Computed values

Crystal	Symmetry	Case	Functional	Remark	Result	measured
AlMgTe₂I	I4̄2d, #122	-	hybrid DFT (HSE06)	-	computed Eg^dir 2.70 eV; computed Eg (with SOC) 2.44 eV	-
1T-NbS₂	-	spin-unpolarized	r²SCAN+rVV10	-	formation energy per atom -1.18 eV/atom	NbS2 (phase not stated): formation enthalpy = -356 kJ/mol (298.15 K)
TaCsSiS₅	P1̄, #2	-	HSEsol	-	formation energy per atom -1.12 eV/atom	-
Nb4Al2C3	P63/mmc	-	DFT (r2SCAN)	-	atomic volume 13.9 Å³/atom	-
AgThCsPo₃	P2₁/m, #11	-	r²SCAN+rVV10	-	atomic volume 40.7 Å³/atom	-
La6PdGa2	P-62m	(21-31) surface	DFT (r2SCAN)	-	specific surface energy 0.92 J m-2	-
beta-Lu₂Si₂O₇	-	-	DD-r²SCANH with spin-orbit coupling	-	computed band gap Eg 8.25 eV	optical gap = 7.15 eV (10 K, exciton peak in synchrotron VUV luminescence excitation)
CaNdGa3O7	P21	-	derived from a search for surface states (r²SCAN)	may differ on a face or cut of like energy; 4f levels left out	semilocal Eg(surface)/Eg(bulk) 59 %	-
Lu3Zr3Ni2	Amm2	-	DFT (r2SCAN)	-	magnetization M 0.18 μB per atom	-
LiAlTe2	Pna21	-	r²SCAN+rVV10	-	B0 31 GPa	-
Cr₄K₂O₁₃	P2₁/c, #14	-	DFT (r2SCAN)	-	modulus of rigidity 8 GPa; E 20 GPa	-
Al₂TaTi(100)	I4/mmm, #139	-	DFT (r2SCAN)	-	WF 4.10 eV	-
KLiCuTaS4	Ama2	-	hybrid DFT (HSE06)	-	computed Eg^dir 3.21 eV	-
NbBi₃O₈	P1̄, #2	-	DFT (r2SCAN)	-	formation energy per atom -1.69 eV/atom	-
AlGaFeSe₄	P3m1, #156	-	DFT (r2SCAN)	-	D_calc 4.64 g cm⁻³; energy relative to competing phases 41 meV/atom; energy of cohesion 3.72 eV/atom	-
Ge2B2O5	C2/c	-	hybrid DFT (HSE06)	-	atomic volume 17.7 Å³/atom	-
NiCs₂C₂(101̄0)	P3̄m1, #164	-	RPBE	relaxed again to a volume 14% larger than its try's	E_ads(H) from RPBE 0.22 eV	-
Sr₂Na₃KTe₂I₄(101̄)	C2/m, #12	against: InP	r²SCAN+rVV10	-	semilocal ionisation potential IP = E_vac − EV 4.64 eV; semi-local DFT electron affinity (EA) 1.48 eV	-
U₃Li₃Sb₄	I4̄3d, #220	face: (1 0 0)	PET-OMat, on slabs that it relaxed and DFT didn't	-	mean surface energy γ of the equilibrium morphology, with slab geometries optimised by an ML potential alone 0.40 J m-2; area fraction of the dominant facet family in the Wulff shape (slabs relaxed by MLIP only) 86 %; Wulff shape flatness (slabs relaxed with an MLIP only) 1; elongation ratio of the Wulff construction (ML-potential-relaxed slabs, no DFT relaxation) 1; ECS sphericity from surface slabs optimised with an ML potential alone 0.96; relative area of {100} on the equilibrium crystal shape (ECS), from slabs optimised with an ML interatomic potential alone 0.00 %	-
cubic perovskite FeSrO₃	-	-	r²SCAN+U	-	D_calc 5.57 g cm⁻³; energy relative to competing phases -10 meV/atom; DOS(EF) 0.11 per eV per atom	density = 5.488 g/cm³ (perovskite, from unit-cell volume)
CrRb₂Se₃	C2/m, #12	-	r²SCAN+rVV10	-	maximum on-site magnetic moment 1.86 Bohr magnetons; Js 0.00 T; energetic preference for ferromagnetism over the lowest-lying alternative ordering -9 meV per magnetic atom	-
OsCa₁₈O₁₉	R3̄, #148	-	DFT (r2SCAN)	-	formation energy per atom -3.02 eV/atom	-
SnRhCl₅	P2₁/c, #14	point defect In(Sn)	r²SCAN+rVV10, against HSE06's band edges	relaxed again to a c axis 14% shorter than its try's	defect donor level below the conduction band edge 1.44 eV; acceptor CTL w.r.t. VBM 1.78 eV; deepest defect energy level (above the VBM or below the CBM, whichever is closer) 1.44 eV; peak emission energy Eem of the defect 0.00 eV; classical capture barrier 0.00 eV	-
GaHfMgScB₅	P3̄m1, #164	-	DFT (r2SCAN)	-	area-weighted mean surface energy from the Wulff construction 1.77 J m-2; fraction of the Wulff shape covered by the predominant {hkl} family 53 %; equilibrium morphology flatness 2.36; particle elongation (Gibbs–Wulff construction) 1; formation energy of a 5-nanometer particle -0.517 eV/atom	-